* Al2GaSb3 [P3m1, No. 156], under uniaxial strain of +2.4% in the [0001] direction, other dimensions fixed: GW (G0W0@PBE) theoretical lowest direct band-gap energy E_dir 0.742 eV
* potassium lutetium sulfide [R-3m, No. 166], (10-10)-plane biaxial strain: +3%: HSE06@PBE theoretical lowest direct band-gap energy E_dir 4.156 eV
* rutile TiO2 [P42/mnm], -1% uniaxial strain along [001]: GFN1-xTB (tight binding) theoretical lowest direct band-gap energy E_dir 1.513 eV [observed: unstrained TiO2 (rutile, P42/mnm): smallest direct gap = 3.2 eV]
* titanium orthosilicate [Cmmm, No. 65]: PBEsol theoretical lowest direct band-gap energy E_dir 1.046 eV
* GaAlN2 [R-3m], +1% biaxial strain in the (0001) plane: PBE0@PBE theoretical lowest direct band-gap energy E_dir 4.682 eV
* SnSi2O6 [C2, No. 5]: HSE06@PBE theoretical lowest direct band-gap energy E_dir 5.431 eV
* GaInSSe [R3m, No. 160], uniaxially strained by +3% along [11-20]: RPBE theoretical lowest direct band-gap energy E_dir 0.751 eV
* double perovskite TiLa2MgO6, uniaxially strained by +1% along [100]: HSE06 theoretical lowest direct band-gap energy E_dir 4.786 eV
* BiSbSe3, sheet: PBEsol+D3 theoretical lowest direct band-gap energy E_dir 1.138 eV
* Sn2S3Se [Cm, No. 8], (100) biaxial strain, ε_∥ = +1.5%, ε_⊥ = 0: HSE06@PBE theoretical lowest direct band-gap energy E_dir 1.851 eV
* AlGaAsSb [P3m1, No. 156]: GW (G0W0@PBE) theoretical lowest direct band-gap energy E_dir 0.776 eV
* TiZrSr2O6 [I4/m, No. 87]: HSEsol theoretical lowest direct band-gap energy E_dir 4.207 eV
* Mg2C [Fm-3m]: GLLB-SC theoretical lowest direct band-gap energy E_dir 2.492 eV
* Zn5MgS6 [Cm, No. 8]: PBE theoretical lowest direct band-gap energy E_dir 2.200 eV
* Ti2La3N3O4 [I-4m2, No. 119]: PBEsol0 theoretical lowest direct band-gap energy E_dir 2.924 eV
* SiO2 [P6222], +3% biaxial strain in the (11-20) plane, other dimensions held: PBE theoretical lowest direct band-gap energy E_dir 5.208 eV [observed: unstrained SiO2 (P42/mnm): optical gap = 8.75 eV (single crystal, 290 K, optical absorption threshold)]
* AlIn2P2Sb [Imm2, No. 44], (001)-plane biaxial strain: -2%: PBE0 theoretical lowest direct band-gap energy E_dir 1.772 eV
* rhombohedral barium titanate: PBE theoretical lowest direct band-gap energy E_dir 3.021 eV [observed: BaTiO3 (tetragonal, P4mm): smallest direct gap = 3.05 eV (single crystal, 298 K, from k^2 extrapolation, optical absorption edge)]
* AlInCu2S4 [P-3m1, No. 164]: HSE06 theoretical lowest direct band-gap energy E_dir 2.357 eV
* ilmenite-type MnGeO3 [R-3]: LDA+U theoretical lowest direct band-gap energy E_dir 2.370 eV
* TiZrHf2O8 [Pmm2, No. 25]: PBEsol theoretical lowest direct band-gap energy E_dir 2.873 eV
* zirconia [P42/nmc, No. 137], (110)-plane biaxial strain: +1.5%: HSE06@PBE theoretical lowest direct band-gap energy E_dir 6.066 eV [observed: ZrO2 (tetragonal, P42/nmc): smallest direct gap = 5.87 eV (film, nanostructure, 5 nm layers in Al2O3 nanolaminate, Al2O3 absorption subtracted, optical transmission and reflection)]
* cesium lithium sulfate [P63, No. 173]: PBEsol+D3 theoretical lowest direct band-gap energy E_dir 5.562 eV
* Rb4HCl3 [P4/mmm, No. 123], (100)-plane biaxial strain: -0.5%: PBE0@PBE theoretical lowest direct band-gap energy E_dir 5.317 eV
* GaAl3N4 [P-43m], -1% biaxial strain in the (001) plane: HSE06@PBE theoretical lowest direct band-gap energy E_dir 4.618 eV [observed: Al0.75Ga0.25N (alloy, wurtzite, P63mc): band gap = 5.25 eV (film, 300 K, deep-UV photoluminescence)]
* PtScSb [F-43m, No. 216], cell parameters taken from ScNiSb: HSE06 theoretical lowest direct band-gap energy E_dir 2.325 eV
* AlBiFe2O6 [R3]: HSE06 theoretical lowest direct band-gap energy E_dir 2.672 eV, largest local magnetic moment (spin contribution) 4.131 μ_B
* FeSi-type ruthenium monosilicide [P213, No. 198]: r²SCAN theoretical lowest direct band-gap energy E_dir 0.402 eV [observed: band gap = 0.26 eV (electrical transport)]
* Bi5SbTe9, sheet, -1% biaxial strain in its plane: PBEsol theoretical lowest direct band-gap energy E_dir 1.188 eV
* Hf2SrBaO6 [P4/mmm, No. 123]: HSE06@PBE theoretical lowest direct band-gap energy E_dir 5.694 eV
* GeSi2N4 [Imma], -1.6% biaxial strain in the (001) plane: HSE06@PBE theoretical lowest direct band-gap energy E_dir 3.228 eV
* ZnCdTe2 [R3m, No. 160]: GW (G0W0@PBE) theoretical lowest direct band-gap energy E_dir 1.607 eV